DFT results

Within DFT (PBEsol), cubic IrFeTaTi (F-43m) is found to have a formation energy of -0.47 eV/atom.
Within DFT (r2SCAN), Nb3Cr (C2/m) is found to have a shortest distance from Cr to another atom of 2.665 Å.
Within rVV10, triclinic C14H12O8S4 (P-1) (+3.6% axial strain in the [100] direction) (remark: doubtful: the cell isn't fully relaxed) is found to have a volume of 11.1 Å³/atom. In experiments on unstrained C14H12O8S4 (P-1), the volume is 11.43 Å³/atom (100 K, diffraction).
V8O15 (P-1) (+0.75% uniaxial strain along [010]) was studied in DFT (r2SCAN), where its volume equals 9.9 Å³/atom. In experiments on unstrained V8O15 (P-1), the volume is 9.90 Å³/atom (diffraction).
tetragonal Mo2Mn5 (I4/mmm) was studied in PET-OMat-S (machine-learned potential), where its volume equals 12.7 Å³/atom.
monoclinic Pb2BaNa2Te4 (C2/m) was studied in DFT (PBEsol), where its density equals 5.759 g/cm³, its mean distance to the nearest neighbour equals 3.081 Å, its lattice constant a equals 18.57 Å, its lattice constant b equals 4.530 Å, its lattice constant c equals 8.353 Å and its β of the conventional cell equals 114.6 °.
Within PET-MAD-S 1.6 (machine-learned potential), tetragonal SnMg2SiAs4 (I-4) (under biaxial strain of -2% in the (100) plane) is found to have an energy relative to the unstrained cell of 5.119 meV/atom and a mean in-plane stress, positive in tension of -1.650 GPa.
tetragonal NbSiSe (P4/nmm) was studied in r2SCAN+D3(BJ), where its formation energy equals -0.77 eV/atom.
orthorhombic AlCr5V6 (Immm) was studied in HISS, where its density of states within about 0.4 eV of the Fermi level equals 0.632 states/eV per atom.
triclinic Ag2ZnSiTe3S (P1) was studied in DFT (PBEsol), where its transverse speed of sound in a polycrystal equals 1.782 km/s and its elastic Debye temperature equals 200.0 K.
Within DFT (PBEsol), tetragonal ZnHg2Cd2Te5 (I-4m2) is found to have a lowest optical phonon at the zone centre (negative if imaginary) of 19.67 cm⁻¹.
Ni7PtSn8 (P-3m1) (-2.25% uniaxial strain along [1-100], other dimensions held) was studied in DFT (r2SCAN), where its mean distance to the nearest neighbour equals 2.557 Å, its shortest distance from Ni to its first shell of neighbours equals 2.549 Å and its longest distance from Ni to its first shell of neighbours equals 2.645 Å.